- vacancy-ordered double perovskite Rb2TeCl6: PET-OMat-S (machine-learned potential) (remark: without LO-TO splitting) top optical phonon 279 cm-1; vs experimental value: highest zone-centre phonon 300 cm⁻¹ (powder, Raman)
- Fe2PtPd9 in P4/mmm: EAM (force field) (remark: without LO-TO splitting) top optical phonon 224 cm-1
- LaAu2Si2 (lanthanum gold silicide) in I4/mmm, no. 139, lattice parameters set to LaCu2Si2 values: PET-MAD-S 1.6 (machine-learned potential) (remark: without LO-TO splitting) top optical phonon 553 cm-1
- GdYAs2 (gadolinium yttrium arsenide) in R-3m, no. 166: PET-OMat-S (machine-learned potential) (remark: without LO-TO splitting) top optical phonon 181 cm-1
- CsAgF2 (cesium silver fluoride) in P4/mmm, no. 123: PBEsol (remark: without LO-TO splitting) top optical phonon 288 cm-1
- SnSi5C2Ge4 in Pm, no. 6: PET-OMAD-S (machine-learned potential) (remark: without LO-TO splitting) top optical phonon 829 cm-1
- HfSTe, two-dimensional crystal, +1.5% in-plane biaxial strain: PET-MAD-S 1.6+D3(BJ) (machine-learned potential) (remark: without LO-TO splitting) top optical phonon 296 cm-1
- Mg5S3SeTe in Imm2: PET-OMat-S+D3(BJ) (machine-learned potential) (remark: without LO-TO splitting) top optical phonon 377 cm-1